DFT results

## Nb2 O6 Sr1 (space group P21/c)
derived from a search for surface states (r2SCAN) results
share of the crystal's semilocal gap that the face keeps: 88 %

## B3 Pd7 (space group P63mc)
GGA-PBEsol results
volume: 12.0 Å³/atom

## Bi7 F11 O5 (space group C2)
r²SCAN results
density: 8.49 g/cm³
energy above competing phases: -13 meV/atom
cohesive energy: 3.93 eV/atom

## Gd1 Ni1 (space group Cmcm)
r²SCAN results
shear modulus: 21 GPa
Young's modulus: 58 GPa

## Hf9W4Se (space group P63/mmc)
r²SCAN results
energy of the cheapest swap of two unlike atoms: 1.72 eV

## Cd1 K2 N12 (space group C2/m)
a hybrid's calculation of manganese's light (HSE06 ΔSCF on r2SCAN+U's structure, scaled to measurement) results
energy of Mn²⁺'s emission: 1.585 eV

## As1 In1 Se1 Zn1(10-14) surface (space group R3m)
r2SCAN+rVV10 results
surface energy: 0.75 J/m2

## Li2Ta4O11 (space group R-3c), (10-14) surface
r²SCAN results
surface energy: 1.10 J/m2

## Ba1 Li2 O7 Ta2 (space group I4/mmm)
r2SCAN+rVV10 results
volume: 11.9 Å³/atom

## Au1 Pb15 Te24 (space group P1)
r2SCAN+rVV10 results
volume: 33.7 Å³/atom

## Au1 Cs1 Se1 Te2(11-2) surface (space group C2/c)
r2SCAN+rVV10 results
surface energy: 0.30 J/m2

## Cu1 In1 La2 O16 W4 (space group P1)
HSE results
calculated least direct gap: 2.76 eV
calculated band gap with spin-orbit coupling: 2.65 eV
density: 6.95 g/cm³
energy above competing phases: 74 meV/atom

## Bi1 La1 O3 (space group R3c)
r2SCAN+rVV10 results
energy of formation: -2.51 eV/atom

## O48 P16 Ru1 Sn3 Zn4 (space group P1)
r²SCAN results
density: 3.52 g/cm³
energy above competing phases: 97 meV/atom
cohesive energy: 5.04 eV/atom

## γ-MoC (space group P-6m2)
r²SCAN results
share of the equilibrium shape on {0001}: 3.2 %

## In1 La5 Se4 (space group I4/m)
GGA-PBEsol results
density: 6.54 g/cm³
energy above competing phases: 49 meV/atom
states at Fermi level: 0.45 per eV per atom